{"formula": "Al₃B₃N₄As₂", "sg": "P3m1", "xc": "rev-vdW-DF2", "mean atomic volume [Å³ per atom]": 11.3}
{"formula": "ordered Cd₀.₄Hg₀.₄Zn₀.₂Se", "sg": "I4̄m2", "case": "-1% [001] uniaxial strain", "xc": "N12", "mean atomic volume [Å³ per atom]": 27.6}
{"formula": "C₆H₁₀Cl₄N₄Pt", "sg": "P1̄", "xc": "PET-OMat-S+D3(BJ) (machine-learned potential)", "mean atomic volume [Å³ per atom]": 12.4, "measured": "volume 12.77 Å³/atom (293 K, diffraction)"}
{"formula": "Au2In3Sb2", "sg": "Fmm2", "xc": "GGA-PBEsol", "mean atomic volume [Å³ per atom]": 22.8}
{"formula": "C₂₂H₂₅Br₂NO₂S₂Ge", "sg": "P1̄", "xc": "rVV10", "mean atomic volume [Å³ per atom]": 10.9}
{"formula": "Sc3ZrNi2", "sg": "P4/mmm", "xc": "HSE", "mean atomic volume [Å³ per atom]": 18.4}
{"formula": "ordered TiTa₀.₅Nb₀.₅Co₂Al₂", "sg": "Cm", "case": "biaxial ε_∥ = +1.5%, (001) plane", "xc": "r²SCAN", "mean atomic volume [Å³ per atom]": 14.0}
{"formula": "Ge6Si3C", "sg": "I-4m2", "xc": "r²SCAN", "mean atomic volume [Å³ per atom]": 19.6}
{"formula": "LiZnSeH", "sg": "R3̄m", "xc": "PET-OMAD-S (machine-learned potential)", "mean atomic volume [Å³ per atom]": 15.7}
{"formula": "InGa3N2As2", "sg": "R3m", "case": "at 4 GPa", "xc": "BEEF-vdW", "remark": "doubtful: the cell's symmetry or starting geometry may have kept it from a lower structure", "mean atomic volume [Å³ per atom]": 18.0}
{"formula": "ScZnAlSn", "sg": "Pmmm", "xc": "HSE", "mean atomic volume [Å³ per atom]": 18.9}
{"formula": "Ta₆O", "sg": "C2/m", "case": "under 6 GPa", "xc": "r²SCAN", "mean atomic volume [Å³ per atom]": 15.9}